Calculated properties

| crystal | symmetry | functional | remark | bulk-to-shear modulus ratio | longitudinal sound velocity [km s⁻¹] | transverse acoustic velocity [km s⁻¹] | average acoustic velocity [km s⁻¹] | θ_D [K] | amorphous limit of the lattice thermal conductivity [W m-1 K-1] | experiment |
|---|---|---|---|---|---|---|---|---|---|---|
| Nd10 S19 | P4_2/n | r²SCAN | - | 1.83 | 5.22 | 2.93 | 3.26 | 344 | 0.77 | - |
| Ba1 F4 Fe1 | Cmc2_1 | r²SCAN+U | - | 2.42 | 4.32 | 2.23 | 2.50 | 300 | 0.79 | - |
| MgV2O2F6 | P1 | r²SCAN+U | - | 1.34 | 4.93 | 3.02 | 3.33 | 416 | 1.1 | - |
| Ge2 Hf3 Ru3 Si1 | P-62m | r²SCAN | metallic, and in good metals electrons carry most of the heat | 1.89 | 5.46 | 3.04 | 3.39 | 401 | 1.0 | - |
| O11 Sn4 Sr4 | Pm | r²SCAN | - | 1.82 | 6.02 | 3.39 | 3.77 | 466 | 1.2 | - |
| Ca2 Co1 Ga2 | C2/m | r²SCAN | metallic, and in good metals electrons carry most of the heat | 1.56 | 4.43 | 2.60 | 2.89 | 308 | 0.69 | - |
| Ba8 O24 Sb4 Zr3 | I4/mmm | r²SCAN | - | 1.61 | 6.23 | 3.63 | 4.03 | 490 | 1.3 | - |
| Cr3Si-type Nb3Al | - | r²SCAN | metallic, and in good metals electrons carry most of the heat | 5.27 | 5.37 | 2.09 | 2.37 | 272 | 0.79 | longitudinal speed of sound 5.76 km/s (polycrystal, 300 K), Debye temperature 272 K (calorimetric, low-temperature specific heat) |
| Ag1 Ga6 Pd2 | C2/m | r²SCAN | metallic, and in good metals electrons carry most of the heat | 3.22 | 3.77 | 1.77 | 1.99 | 231 | 0.62 | - |
| Ba2 P1 | P-3m1 | r²SCAN+rVV10 | metallic, and in good metals electrons carry most of the heat | 3.03 | 2.42 | 1.16 | 1.30 | 105 | 0.19 | - |
| LaSbO | I4/mmm | r²SCAN | metallic, and in good metals electrons carry most of the heat | 2.27 | 4.44 | 2.34 | 2.61 | 269 | 0.61 | - |
| Au1 Pt3 Sr4 | Pmm2 | r²SCAN | metallic, and in good metals electrons carry most of the heat | 2.17 | 3.16 | 1.69 | 1.88 | 187 | 0.40 | - |